First-principles data

cubic Zr₄Mn₂C [Fd3̄m]
functional: GGA-PBE
energy of formation: -0.3 eV/atom

monoclinic Ga₃B₃As₂Sb₄ [Cm]
functional: PBE+D3(BJ)
energy of formation: 0.2 eV/atom

monoclinic Ti₃O₅ [C2/m], (100) in-plane biaxial strain of +1%
functional: GGA-PBEsol
volume: 11 Å³/atom
lab value: unstrained Ti3O5 (C2/m): volume 10.93 Å³/atom (diffraction)

MgZnGe4O10 [Amm2]
functional: r²SCAN
elastic Debye temperature: 577.7 K

KCl, (001) in-plane biaxial strain of -1.2%
functional: PBE0@PBE
calculated smallest direct gap: 7.164 eV
lab value: unstrained KCl (rock-salt, Fm-3m): band gap 8.5 eV (approximate)

orthorhombic Co₂NiPt₂CuAl₆ [Pmm2], +2.4% uniaxial strain parallel to [001]
functional: GGA-PBEsol
longest distance from Co to its first shell of neighbours: 2.545 Å
mean transverse strain: -0.751 %

orthorhombic LiAgB₂C₂ [Imm2]
functional: GGA-PBEsol
volume: 9 Å³/atom

ScV2N2Br [P-6m2]
functional: TPSS
density of states within about 0.2 eV of the Fermi level: 0.753 states/eV per atom